Calculations on CaTi₃O₇ in Pnma, #62 with DD-r2SCANH yield a theoretical band gap of 5.90 eV.
Calculations on Sr₂Bi₂O₂Te₃ in C2/m, #12 with DFT-HSE06 yield a theoretical band gap of 1.25 eV.
Calculations on MnSi2 in P4/mmm with DFT-r2SCAN yield a theoretical band gap of 0.00 eV.
With DFT-HSE06, we obtain for Mg₂CrNb₂O₈ in C2/c, #15 a theoretical band gap of 0.85 eV.
Calculations on ordered ScMg₀.₅Zn₁.₅ in P4/mmm, #123 with DFT-r2SCAN yield a theoretical band gap of 0.00 eV.
With DFT-HSE06, we obtain for scheelite-type zirconium germanate a theoretical band gap of 5.81 eV.
Calculations on Ca₃Al₂P₄ in C2/c, #15 with DFT-HSE06 yield a theoretical band gap of 1.90 eV.
In the lab, As3Se2 (amorphous) shows an optical gap of 1.85 eV (film, unimplanted, optical absorption). With vdW-DF-cx, we obtain for As₃Se₂ in R3̄m, #166 a theoretical band gap of 0.00 eV.
In experiments on CaFe2O4 (orthorhombic, Pnma), the band gap is 1.9 eV. Calculations on CaFe2O4 in Cmcm with DFT-HSE06 yield a theoretical band gap of 2.97 eV.
With r2SCAN+U, we obtain for Ca₆AlCr₃Si₆O₂₄ in C2/c, #15 a theoretical band gap of 3.75 eV.
With DFT-HSE06, we obtain for MgCdSn2As4 in I-4 a theoretical band gap of 0.84 eV.
With DFT-HSE06, we obtain for strontium thioaluminate in Cccm, #66 a theoretical band gap of 4.99 eV.
Calculations on Sr3UN4 in Fmm2 with DFT-HSE06 yield a theoretical band gap of 2.46 eV.
In experiments on RhAs2 (P21/c), the optical gap is 1.15 eV (300 K, direct). With DFT-HSE06, we obtain for rhodium diarsenide in P2₁/c, #14 a theoretical band gap of 0.72 eV.
With DFT-r2SCAN, we obtain for Ca3AgSn3 in Imm2 a theoretical band gap of 0.00 eV.
With DFT-r2SCAN, we obtain for Fe₃Al₂ in Fdd2, #43 a theoretical band gap of 0.00 eV.
Calculations on Ag2ZrF7 in C2/c with PBE0 yield a theoretical band gap of 1.43 eV.
Experimentally, K2Ti6O13 (C2/m) has a band gap of 3.5 eV (powder). With r2SCANh, we obtain for jeppeite (K2Ti6O13) in C2/m a theoretical band gap of 4.21 eV.
Calculations on Na₂In₃Ge in P3m1, #156 with DFT-r2SCAN yield a theoretical band gap of 0.00 eV.
Calculations on Li4NCl in R-3m with DFT-HSE06 yield a theoretical band gap of 2.87 eV.
With DFT-HSE06, we obtain for CaHgSi₂P₄ in I4̄, #82 a theoretical band gap of 1.16 eV.
With DFT-HSE06, we obtain for SrYGa₃O₇ in Cmm2, #35 a theoretical band gap of 5.00 eV.
Calculations on BaPbTeO6 in P312 with DFT-HSE06 yield a theoretical band gap of 3.37 eV.
With DD-r2SCANH, we obtain for B2S2O9 in C2 a theoretical band gap of 11.67 eV.
Calculations on AgCdInSe₃ in Cm, #8 with DFT-HSE06 yield a theoretical band gap of 0.74 eV.
With r2SCAN+rVV10, we obtain for CuIn₂AsTe₂ in Cm, #8 a theoretical band gap of 0.16 eV.
In the lab, Zn2Te3O8 (C2/c) shows a band gap of 3.75 eV (single crystal, optical absorption). With DFT-HSE06, we obtain for zincospiroffite (Zn₂Te₃O₈) a theoretical band gap of 4.68 eV.
Calculations on AgAlTeS in Cc, #9 with DFT-HSE06 yield a theoretical band gap of 2.43 eV.
Calculations on Mn3Co4Ga in I4/mmm with DFT-r2SCAN yield a theoretical band gap of 0.00 eV.
Calculations on CaBeSe₂ in Fdd2, #43 with DFT-r2SCAN yield a theoretical band gap of 2.68 eV.
Calculations on CuCdGaS₃ in Cm, #8 with DD-RSH-CAM with spin-orbit coupling yield a theoretical band gap of 2.03 eV.
With an optimally tuned hybrid, we obtain for SrNdGaO4 in I4mm (remark: 4f levels left out) a theoretical band gap of 5.69 eV.